DFT results

With evGW0@r2SCAN, we obtain for Rb2TeBr2Cl2I2 (C2/m) (-4.5% uniaxial strain along [010], other dimensions held) a calculated E_g (direct) of 3.702 eV.

With HSE06, we obtain for SnGe3Se3Te (#38) a calculated E_g (direct) of 0.590 eV and a median energy of optical excitations of 2.222 eV.

With r²SCAN, we obtain for the titanium indium tin carbide Ti4InSnC2 (#187) an electronic DOS in a window of about ±0.2 eV centered on the Fermi energy of 0.358 states/eV per atom, a G_VRH of 104.6 GPa, a VRH Young's modulus of 251.9 GPa, a C11 of 294.6 GPa, a C12 of 78.60 GPa and a C13 of 64.40 GPa.

Calculations on VSn2S2Se4 (C2/m) with PBEsol+DMFT yield a largest persistent d-electron local moment in the paramagnet of 1.291 μ_B, a largest instantaneous d-shell magnetic moment of 2.060 μ_B and a quasiparticle mass enhancement factor m*/m_b of 2.165.

Calculations on Mo4TeS7 (#160) with rev-vdW-DF2 yield an atomic volume of 19.0 Å³/atom.

With r²SCAN, we obtain for lead hafnium oxide (PbHfO3) (#38) an atomic volume of 14.2 Å³/atom. As measured, PbHfO3 (Pbam) has a volume of 13.97 Å³/atom (diffraction).

Calculations on Cs2PdF3I (#38) with DD-r2SCANH yield a calculated energy gap of 4.11 eV.

With OFR2, we obtain for the molybdenum niobium tungsten selenide MoNb2WSe8 (#25) a calculated energy gap of 0.00 eV.

With r²SCAN, we obtain for CoIrNiAl intermetallic (#47) an electronic DOS in a window of about ±0.2 eV centered on the Fermi energy of 0.637 states/eV per atom, an average band velocity magnitude at E_F of 3.787 10⁵ m/s, a spin polarization ratio near the Fermi energy of -37.78 % and a largest local spin magnetic moment μ_spin of 1.934 μ_B.

With r²SCAN, we obtain for Ruddlesden–Popper Sr3Ti2O7 (#139) (biaxially strained by -4.5% in the (110) plane) an atomic volume of 12.2 Å³/atom. When unstrained Sr3Ti2O7 (I4/mmm) is measured, the volume is 12.92 Å³/atom (diffraction).

Calculations on TaNb7 (I4/mmm) with GFN1-xTB (tight binding) yield a G_VRH of 42.01 GPa, a VRH Young's modulus of 112.0 GPa, a C11 of 172.7 GPa, a C12 of 74.35 GPa, a C13 of 88.85 GPa and a C33 of 157.3 GPa.

Calculations on Hf7AlC2N2 (#25) (at p = 12 GPa) with r²SCAN yield an electronic DOS in a window of about ±0.4 eV centered on the Fermi energy of 0.432 states/eV per atom.

Calculations on Ti5Nb intermetallic (#191) with r2SCAN+rVV10 (remark: doubtful: it includes the strain energy of another functional's geometry) yield a ΔH_f of 0.03 eV per atom.

Calculations on ScB6As7 (#146) with PET-OMat-S (machine-learned potential) yield a G_VRH of 54.14 GPa, a VRH Young's modulus of 138.5 GPa, a C11 of 168.5 GPa, a C12 of 67.65 GPa, a C13 of 63.63 GPa and a C33 of 218.3 GPa.

With N12, we obtain for the sodium aluminum hydride Na2AlH5 (#123) an atomic volume of 11.8 Å³/atom.

Calculations on Mn2NiZn3 intermetallic (#123) with MACE-MPA-0 (machine-learned potential) yield a ΔH_f of -0.06 eV per atom.

With r²SCAN, we obtain for InAl3N2As2 (#8) (at p = 3 GPa) (remark: doubtful: the average over energy may be far from the value at the Fermi level itself, and can even change the other way) an electronic DOS in a window of about ±0.2 eV centered on the Fermi energy of 0.039 states/eV per atom.

With HSE06, we obtain for barium iridium trioxide (BaIrO3) (#194) a calculated energy gap of 0.00 eV. In the lab, BaIrO3 (9R, C2/m) shows an optical gap of 0.15 eV (single crystal, approximate, gap opening below the 180 K magnetic transition).

With PBEsol, we obtain for Ga4NP2As (#156) (using the Al4NP2As cell parameters) an electronic DOS in a window of about ±0.2 eV centered on the Fermi energy of 0.063 states/eV per atom.

Calculations on Sr2Ni6Sn intermetallic (#12) (-0.5% [100] uniaxial strain) with r²SCAN yield an a of 9.500 Å, a length of lattice vector b of 5.550 Å, a c-axis length of 5.899 Å, a ρ of 7.125 g/cc, a mean nearest-neighbour distance of 2.521 Å and a shortest Ni–X distance (X in the first shell) of 2.353 Å.

With PBEsol, we obtain for MgTe2O5 (C2/c) a CBM effective mass of 0.59 m0.

Calculations on LiY2Cu2 intermetallic (#127) with HSE06 (remark: doubtful) yield an electronic DOS in a window of about ±0.2 eV centered on the Fermi energy of 0.732 states/eV per atom.

With PET-OMat-S+D3(BJ) (machine-learned potential), we obtain for the magnesium zinc sulfide MgZn7S8 (#121) a G_VRH of 30.68 GPa, a VRH Young's modulus of 80.81 GPa, a C11 of 97.83 GPa, a C12 of 61.39 GPa, a C13 of 61.16 GPa and a C33 of 98.44 GPa.

With CAM-B3LYP, we obtain for Cd3Mg3S2Se4 (#156) (-2% [11-20] uniaxial strain) a calculated energy gap of 4.81 eV.